Task: estimate the Boltzmann equation in r2SCAN result for Cs5TlSc2(BO3)4 in P1 (temperature: 300).
Answer: average lattice thermal conductivity at 300 K (r2SCAN) 0.52 W/mK, lowest directional κL at 300 K (r2SCAN, phonon BTE) 0.39 W/mK, κL,max/κL,min at 300 K (r2SCAN, BTE) 1.52, mean relative phonon linewidth at 300 K (BTE, r2SCAN) 7.08 % and wave-like tunneling fraction of the lattice thermal conductivity at 300 K from the Boltzmann transport equation with r2SCAN 47.31 %

Task: estimate the Boltzmann equation in r2SCAN result for G-lanthanum disilicate (temperature: 300).
Answer: average lattice thermal conductivity at 300 K (r2SCAN) 1.46 W/mK, lowest directional κL at 300 K (r2SCAN, phonon BTE) 1.31 W/mK, κL,max/κL,min at 300 K (r2SCAN, BTE) 1.23, mean relative phonon linewidth at 300 K (BTE, r2SCAN) 3.10 % and wave-like tunneling fraction of the lattice thermal conductivity at 300 K from the Boltzmann transport equation with r2SCAN 31.97 %

Task: estimate the Boltzmann equation in r2SCAN result for MgMn(CN2)2 in R-3m (temperature: 300) (remark: without scattering by spins).
Answer: average lattice thermal conductivity at 300 K (r2SCAN) 10.9 W/mK, lowest directional κL at 300 K (r2SCAN, phonon BTE) 10.59 W/mK and κL,max/κL,min at 300 K (r2SCAN, BTE) 1.08

Q: What does Boltzmann equation in r2SCAN give for LaGeSbO6 in P312 (temperature: 300)?
A: The average lattice thermal conductivity at 300 K (r2SCAN) is 8.8 W/mK, the lowest directional κL at 300 K (r2SCAN, phonon BTE) is 7.15 W/mK, the κL,max/κL,min at 300 K (r2SCAN, BTE) is 1.35, the mean relative phonon linewidth at 300 K (BTE, r2SCAN) is 1.17 % and the wave-like tunneling fraction of the lattice thermal conductivity at 300 K from the Boltzmann transport equation with r2SCAN is 2.71 %.

Task: estimate the Boltzmann equation in r2SCAN result for Zn3BeS4 in P-4m2 (temperature: 300).
Answer: average lattice thermal conductivity at 300 K (r2SCAN) 20.2 W/mK, lowest directional κL at 300 K (r2SCAN, phonon BTE) 17.14 W/mK, κL,max/κL,min at 300 K (r2SCAN, BTE) 1.26, mean relative phonon linewidth at 300 K (BTE, r2SCAN) 1.08 % and wave-like tunneling fraction of the lattice thermal conductivity at 300 K from the Boltzmann transport equation with r2SCAN 0.56 %

Task: estimate the Boltzmann equation in r2SCAN result for TiGe7O16 in Cmmm (temperature: 300).
Answer: average lattice thermal conductivity at 300 K (r2SCAN) 26.6 W/mK, lowest directional κL at 300 K (r2SCAN, phonon BTE) 24.70 W/mK, κL,max/κL,min at 300 K (r2SCAN, BTE) 1.22 and mean relative phonon linewidth at 300 K (BTE, r2SCAN) 1.15 %

Task: estimate the Boltzmann equation in r2SCAN result for Ge2IrO6 in P42/mnm (temperature: 300) (remark: without scattering by spins).
Answer: average lattice thermal conductivity at 300 K (r2SCAN) 32.9 W/mK, lowest directional κL at 300 K (r2SCAN, phonon BTE) 30.03 W/mK and κL,max/κL,min at 300 K (r2SCAN, BTE) 1.28

Task: estimate the Boltzmann equation in r2SCAN result for chalcopyrite Ga0.5Al0.5N (temperature: 300).
Answer: average lattice thermal conductivity at 300 K (r2SCAN) 101.0 W/mK, lowest directional κL at 300 K (r2SCAN, phonon BTE) 98.31 W/mK, κL,max/κL,min at 300 K (r2SCAN, BTE) 1.08, mean relative phonon linewidth at 300 K (BTE, r2SCAN) 0.31 % and wave-like tunneling fraction of the lattice thermal conductivity at 300 K from the Boltzmann transport equation with r2SCAN 0.34 %

Q: What does Boltzmann equation in r2SCAN give for delafossite CuCoO2 (temperature: 300)?
A: The average lattice thermal conductivity at 300 K (r2SCAN) is 110.5 W/mK, the lowest directional κL at 300 K (r2SCAN, phonon BTE) is 110.25 W/mK, the κL,max/κL,min at 300 K (r2SCAN, BTE) is 1.01, the mean relative phonon linewidth at 300 K (BTE, r2SCAN) is 1.24 % and the wave-like tunneling fraction of the lattice thermal conductivity at 300 K from the Boltzmann transport equation with r2SCAN is 0.09 %.

Q: What does Boltzmann equation in r2SCAN give for LiCoO2 in Fd-3m (temperature: 300)?
A: The average lattice thermal conductivity at 300 K (r2SCAN) is 17.6 W/mK, the lowest directional κL at 300 K (r2SCAN, phonon BTE) is 17.59 W/mK, the κL,max/κL,min at 300 K (r2SCAN, BTE) is 1.00, the mean relative phonon linewidth at 300 K (BTE, r2SCAN) is 1.30 % and the wave-like tunneling fraction of the lattice thermal conductivity at 300 K from the Boltzmann transport equation with r2SCAN is 3.00 %.
Measurements on LiCoO2 (R-3m) find a thermal conductivity of 4 W/(m K) (polycrystal, 280 K, steady-state).

Q: What does Boltzmann equation in r2SCAN give for platinum(IV) sulfide (PtS2) in Fd-3m (temperature: 300)?
A: The average lattice thermal conductivity at 300 K (r2SCAN) is 41.5 W/mK, the lowest directional κL at 300 K (r2SCAN, phonon BTE) is 41.52 W/mK, the κL,max/κL,min at 300 K (r2SCAN, BTE) is 1.00, the mean relative phonon linewidth at 300 K (BTE, r2SCAN) is 0.23 % and the wave-like tunneling fraction of the lattice thermal conductivity at 300 K from the Boltzmann transport equation with r2SCAN is 0.86 %.
Measurements on PtS2 (P-3m1) find a thermal conductivity of 85.6 W/(m K) (film, 4 nm, in the basal plane, 295 K, optothermal Raman).

Task: estimate the Boltzmann equation in r2SCAN result for Os2ZrSn in Fm-3m (temperature: 300).
Answer: average lattice thermal conductivity at 300 K (r2SCAN) 23.3 W/mK, lowest directional κL at 300 K (r2SCAN, phonon BTE) 23.28 W/mK, κL,max/κL,min at 300 K (r2SCAN, BTE) 1.00, mean relative phonon linewidth at 300 K (BTE, r2SCAN) 0.32 % and wave-like tunneling fraction of the lattice thermal conductivity at 300 K from the Boltzmann transport equation with r2SCAN 0.67 %